Calculated properties

TiMo3W2PtAl in Pm, No. 6 by r2SCAN-L → formation energy -0.17 eV per atom
TiSn4S9Se in P1 by MS1 → calculated widest gap near the Fermi level 0.502 eV, calculated gap between filled and empty levels 0.502 eV
Hf3Cu6Ga5 in C2/m, No. 12, neutral Ga vacancy (5-fold site), 28-atom cell, from the pure elements by r2SCAN → formation energy 2.20 eV
Y2Rh2Au in P4/mbm, No. 127 by MACE-MPA-0 (machine-learned potential) → formation energy -0.78 eV per atom
NbCu2 in P6/mmm, No. 191, (11-20) face, 4.2 Å film by HSE12s+SOC (remark: doubtful: it includes the strain energy of another functional's geometry) → surface energy 1.93 J/m²
Y4PtIn3, (110) film, about 10 Å thick (on the ordered crystal's own axes) by r2SCAN → density of states within about 0.2 eV of the Fermi level 0.634 states/eV per atom
Cs3NaTe4 in Immm, No. 71 by PET-MAD-S 1.6 (machine-learned potential) → bulk modulus 12 GPa
gamma-CsPbI3 in Pnma by r2SCAN → formation energy -1.35 eV per atom [observed: formation enthalpy = -538.9 kJ/mol (solution calorimetry in DMSO)]
Zr2TiPdNi3As4 in P1 by r2SCAN → lattice constant a 3.795 Å, lattice constant b 6.405 Å, lattice constant c 7.300 Å
LiFe2P2 in Fmmm, No. 69 by HSE06 → density of states within about 0.4 eV of the Fermi level 0.461 states/eV per atom
In2Se in Cmcm, No. 63, (001) face, 12.0 Å film by r2SCAN → density of states within about 0.2 eV of the Fermi level 0.195 states/eV per atom
ScPd2Ni in P4/mmm, No. 123, neutral antisite Ni on the Sc sublattice, 32-atom cell by PBEsol → mean outward shift of the defect site's first shell of neighbours -0.064 Å, largest shift of a host atom 0.090 Å
3R-Lu2CCl2 by PBEsol+D3(BJ) → hole mass (harmonic mean over directions) 0.889 m_e
MgZnS2 in P3m1, (11-20) surface, 3.9 Å film by GW (G₀W₀@r2SCAN) → calculated smallest direct gap 6.124 eV
Mg4Rh8AlSi3 in Pm-3m, No. 221 by MS-B86bl (remark: doubtful: it includes the strain energy of another functional's geometry) → energy of mixing from MgRh2Si and MgRh2Al in the Fm-3m structure -27.29 meV/atom
BaZrO3 in I4/mcm, No. 140, Ge dopant on an O site (4-fold site), 1 in 24 by r2SCAN+D3(BJ)-ATM → net spin moment of the cell 2 μB, largest spin moment on one atom 0.698 μB
Nb4VGe3 in I4/mcm by HSE06 (remark: doubtful: it includes the strain energy of another functional's geometry) → formation energy -0.61 eV per atom
Ir2CoAl, (11-20)-oriented film, about 8 Å thick, with Cu for the outermost Al by PBEsol → mean distance to the nearest neighbour 2.436 Å, height between the outermost atoms 6.577 Å, distance from a replaced site to the nearest atom of the rest of the film 2.461 Å
Zr3RuRh2 in P-3m1, No. 164, (10-10) face, 11.9 Å film by r2SCAN → surface energy 1.78 J/m²
Ag3CuIn in Pnma, No. 62, (100) face, 13.9 Å film by r2SCAN+D3(BJ)-ATM (remark: doubtful: it includes the strain energy of another functional's geometry) → surface energy 1.33 J/m²
Co4PtNi in P6/mmm by PBEsol → formation energy 0.03 eV per atom
CoNi2 in Immm, No. 71, (001) face, 11.0 Å film by r2SCAN → net magnetic moment 1.09 μB per atom
SrTlO2Br in P21/m, (010) surface, 8.7 Å film by PBEsol → ionization potential 5.54 eV
VPtSe4 in C2/m, sheet, 1 layer by r2SCAN+D3(BJ) → mean distance to the nearest neighbour 2.449 Å, height between the outermost atoms 3.316 Å, lattice constant a 3.585 Å, lattice constant b 5.893 Å